Calculated properties

Formula & Space group & System & Theory & Remark & Highest optical phonon frequency at Γ [cm⁻¹] & experimental value \\
\hline
wurtzite InP & - & uniaxial ε_[1$\bar{1}$00] = +1.5%, ε$_⊥$ = 0 & Vashishta (force field) & without LO-TO splitting & 351 & InP (F-43m): highest zone-centre phonon = 304 cm⁻¹ (at room temperature, by Raman scattering, on a single crystal) \\
MgZr2Au3 & P4/mmm & on the lattice of MgTi2Au3 & hybrid DFT (HSE06) & without LO-TO splitting & 287 & - \\